Formula; Space group; System; Method; Remark; Result; measured
θ-Al2O3(100) surface; C2/m, No. 12; 17.4 Å slab; r²SCAN+rVV10; -; IP 7.21 eV; -
trigonal Nb2C(10-10) surface; P-3m1, No. 164; 10.9 Å slab; GGA-PBE; -; vacuum work function 3.29 eV; -
Pt2GeSi; Pmc21; (010) surface, 18.2 Å film; PET-OMAD-S (machine-learned potential); -; surface energy per unit area 1.88 J/m2; -
cubic InTe; Fm-3m, No. 225; -; SevenNet-0 (machine-learned potential); -; cell volume per atom 31.3 Å³/atom; volume 29.22 Å³/atom (diffraction)
delta-AuSn(10-10) surface; P63/mmc, No. 194; 18.8 Å slab; GGA-PBEsol; doubtful; density of states within about 0.2 eV of the Fermi energy 0.349 states/eV per atom; -
monoclinic ordered YTa0.5Nb0.5O4; C2, No. 5; neutral interstitial O (O_i), 24 atoms/cell; HSE06@PBE; -; "calculated largest energy gap near the Fermi level 5.333 eV; calculated electronic gap between occupied and empty levels 5.333 eV"; -
trigonal CaMg2Bi2(11-20) surface; P-3m1, No. 164; 9.6 Å slab; r²SCAN; -; calculated energy band gap 1.03 eV; -
rhombohedral MgCaO2; R-3m, No. 166; neutral interstitial O (O_i), pure-element reservoirs, 28-atom supercell; SevenNet-l3i5 (machine-learned potential); -; defect formation enthalpy ΔHf 1.61 eV; -
BiAsO4; I41/a; (001) surface, 5.9 Å film; HSE06@PBE; -; electron affinity (EA) 4.40 eV; -
Al3As2Sb; P3m1; -; r²SCAN; -; "calculated largest energy gap near the Fermi level 1.054 eV; calculated electronic gap between occupied and empty levels 1.054 eV"; -
tetragonal ordered Cs0.5K0.5HF2; I422, No. 97; -1.5% biaxial strain in the (001) plane; HSE06@PBE; -; "calculated largest energy gap near the Fermi level 8.575 eV; calculated electronic gap between occupied and empty levels 8.575 eV"; -
monoclinic ordered MoS1.5Se0.5; P21/m, No. 11; isolated sheet, 2 monolayers; r²SCAN+rVV10; -; directional harmonic mean hole mass ⟨1/mh*⟩⁻¹ 0.955 mₑ; -